crystal & space group & system & lab value & functional & remark & highest zone-center phonon [cm-1] \\
\hline
rhombohedral Au$_2$SnSb & R-3m & - & - & r2SCAN meta-GGA & without LO-TO splitting & 115 \\
tetragonal YFe$_2$Ga$_2$C & P4/mmm & - & - & DFT (PBEsol) & without LO-TO splitting & 554 \\
chalcopyrite ZnGeP$_2$ & - & +1% biaxial strain in the (110) plane & unstrained ZnGeP2 (I-42d): highest zone-centre phonon = 399 cm⁻¹ (optical phonon spectroscopy) & DFT (PBEsol) & without LO-TO splitting & 379 \\
tetragonal Mn$_2$P & I4/mcm & +2.4% shear strain between [001] and [110] & - & r2SCAN meta-GGA & without LO-TO splitting & 504 \\
cubic Cu$_3$Ge & Pm-3m & - & - & PET-OMAD-S (machine-learned potential) & without LO-TO splitting & 213 \\
cubic TaIr$_2$In & Fm-3m & - & - & MACE-MPA-0 (machine-learned potential) & without LO-TO splitting & 168 \\
Cd4ZnSe2Te3 & Imm2 & - & - & HSE06 hybrid DFT & without LO-TO splitting & 188 \\
tetragonal SiSe$_2$ & I-42d & at 6 GPa & SiSe2 (bulk chain structure of edge-sharing tetrahedra, Ibam) at ambient pressure: highest zone-centre phonon = 515 cm⁻¹ (Raman) & PET-OMAD-S (machine-learned potential) & without LO-TO splitting & 455 \\